[HSE06@PBE] In₆P₅As (Cm, No. 8), +2% strain along [001], no Poisson relaxation: theoretical minimum direct energy gap = 1.023 eV
[GGA-PBE] Be2YN2Cl (P-6m2), on the lattice of Be2ScN2Cl: theoretical minimum direct energy gap = 1.297 eV
[GFN1-xTB (tight binding)] ZrTi₃O₈ (C222, No. 21), +2.4% isotropic strain within the (010) plane: theoretical minimum direct energy gap = 1.706 eV
[AM05] Cs₃BrI₂ (C2/m, No. 12), external pressure of 3 GPa: theoretical minimum direct energy gap = 4.005 eV
[LAK] Al₂InN₃ (Immm, No. 71), in the Sc₂InN₃ lattice: theoretical minimum direct energy gap = 2.076 eV
[PW91] Ge₂STe (Pm, No. 6): theoretical minimum direct energy gap = 0.452 eV
[HSE] K₂PtH₄ (I4/mmm, No. 139): theoretical minimum direct energy gap = 3.830 eV
[r2SCAN+D4] MgHgCl₄ (P4̄m2, No. 115), external pressure of 1 GPa: theoretical minimum direct energy gap = 2.742 eV
[HSE] tetragonal barium metatitanate (P4mm, No. 99), external pressure of 4 GPa: theoretical minimum direct energy gap = 3.519 eV; vs measured: BaTiO3 (P4mm) at ambient pressure: smallest direct gap = 3.05 eV (298 K, optical absorption)
[GGA-PBEsol] Ba3WO6 (Fm-3m): theoretical minimum direct energy gap = 2.714 eV
[LDA] cubic SrTiO3 (Pm-3m), at 2 GPa: theoretical minimum direct energy gap = 2.146 eV; vs measured: SrTiO3 (Pm-3m) at ambient pressure: smallest direct gap = 3.74 eV (photoelectrolysis quantum efficiency)
[HSE06@PBE] KBiZr₂O₆ (P4/mmm, No. 123): theoretical minimum direct energy gap = 4.152 eV
[GW (G0W0 from PBEsol)] 4H-SiC (P63mc), +2.25% biaxial strain in the (0001) plane, other dimensions held: theoretical minimum direct energy gap = 4.290 eV; vs measured: unstrained SiC (3C, F-43m): smallest direct gap = 6.0 eV (298 K)
[GGA-PBE] hafnium(IV) oxide (HfO₂) (P4₂/nmc, No. 137), -2.4% isotropic strain within the (001) plane: theoretical minimum direct energy gap = 4.654 eV; vs measured: unstrained HfO2 (monoclinic, P21/c): smallest direct gap = 5.61 eV (powder, 300 K, diffuse reflectance)
[HSE06+D3(BJ)] hafnium zirconate (HfZrO₄) (P4̄m2, No. 115): theoretical minimum direct energy gap = 6.125 eV
[HSE06@PBE] Ca₆PAsCl₆ (P4/mmm, No. 123): theoretical minimum direct energy gap = 2.932 eV
[HSE] defect chalcopyrite zinc indium selenide, +2.25% isotropic strain within the (001) plane: theoretical minimum direct energy gap = 1.906 eV; vs measured: unstrained ZnIn2Se4 (thiogallate, I-4): smallest direct gap = 1.82 eV (300 K, optical)
[GW (G0W0 from PBE)] W₄S₃Se₅ (Pm, No. 6), applied [010]–[001] shear of +3.6%: theoretical minimum direct energy gap = 1.503 eV
[PBE+D3(BJ)] Cd₂HgZnS₄ (P3m1, No. 156): theoretical minimum direct energy gap = 0.636 eV
[GW (G0W0 from PBE)] MgZnO₂ (R3m, No. 160), +1.6% isotropic strain within the (0001) plane: theoretical minimum direct energy gap = 3.282 eV; vs measured: MgZnO2 (alloy, P63mc): band gap = 4.5 eV (film)
[rVV10] GaB3N2As2 (Pmm2), at 2 GPa: theoretical minimum direct energy gap = 0.979 eV
[HSE] ThCN (C2/m, No. 12), +2% (100) biaxial strain, out-of-plane dimension fixed: theoretical minimum direct energy gap = 3.151 eV
[GW (G0W0 from LDA)] B1 lead monoselenide: theoretical minimum direct energy gap = 0.515 eV; vs measured: smallest direct gap = 0.29 eV (rocksalt, 300 K)
[PBE+D3(BJ)] demicheleite-(I) (BiSI) (Pnma), -1.5% uniaxial strain along [010]: theoretical minimum direct energy gap = 1.797 eV; vs measured: unstrained BiSI (Pnma): smallest direct gap = 1.63 eV (room-temperature photoluminescence peak)